Formula; Space group; Case; Method; Remark; Result; experiment
In3Al3P5As; P1; -; DD-r²SCANH; -; "calculated widest gap near the Fermi level 2.400 eV; calculated gap between filled and empty levels 2.400 eV"; -
BaAu2GeTe4; I222; Sn substituting for Ge, 1 in 4; DFT-HSE06; doubtful; calculated widest gap near the Fermi level 0.478 eV; -
sillimanite (Al2SiO5); No. 62; arsenic atom occupying an aluminum lattice site (6-fold site), 1 in every 8 substituted; AM05; -; "calculated widest gap near the Fermi level 3.466 eV; calculated gap between filled and empty levels 3.466 eV"; undoped Al2SiO5 (Pnma): band gap = 9.1 eV (single crystal, XPS valence edge plus core-level electron energy loss onset)
KAcCl4; P4/mmm; Li substituting for K, 1 in 4; DFT-HSE06; -; "calculated widest gap near the Fermi level 5.792 eV; calculated gap between filled and empty levels 5.792 eV"; -
Ag3LiI4; No. 121; neutral interstitial iodine, supercell size: 32 atoms; optB88-vdW; -; "calculated widest gap near the Fermi level 1.276 eV; calculated gap between filled and empty levels 0.000 eV"; -
InKCl3; No. 148; gallium atom occupying an indium lattice site (site 2 of 2), 1 in every 8 substituted; HISS; -; "calculated widest gap near the Fermi level 3.604 eV; calculated gap between filled and empty levels 3.604 eV"; -
GaAl3PAs3; Pmm2; Hg substituting for Ga, 1 in 4; DFT-r2SCAN; -; "calculated widest gap near the Fermi level 1.584 eV; calculated gap between filled and empty levels 0.000 eV"; -
Sr3P2; P-3m1; -; DD-RSH-CAM; -; "calculated widest gap near the Fermi level 1.368 eV; calculated gap between filled and empty levels 1.368 eV"; -
Zn5MgO6; No. 6; silver atom occupying a zinc lattice site (site 3 of 5), 1 in every 10 substituted; DD-RSH-CAM; doubtful: the run may have ended in a false, metastable or unconverged electronic or spin state; "calculated widest gap near the Fermi level 1.053 eV; calculated gap between filled and empty levels 0.000 eV"; -
Cu2Tl2GeTe4; No. 42; -; HSE12; doubtful; "calculated widest gap near the Fermi level 0.848 eV; calculated gap between filled and empty levels 0.848 eV"; -
stannite CdCu2SiTe4; No. 121; selenium atom occupying a tellurium lattice site, 1 in every 16 substituted; DD-RSH-CAM+SOC; -; "calculated widest gap near the Fermi level 1.161 eV; calculated gap between filled and empty levels 1.161 eV"; -
Al4Ga3P6As; No. 160; lead atom occupying a gallium lattice site (next to 4 P), 1 in every 9 substituted; M11; doubtful: the result may have an error that comes from the set-up or the analysis; calculated widest gap near the Fermi level 4.150 eV; -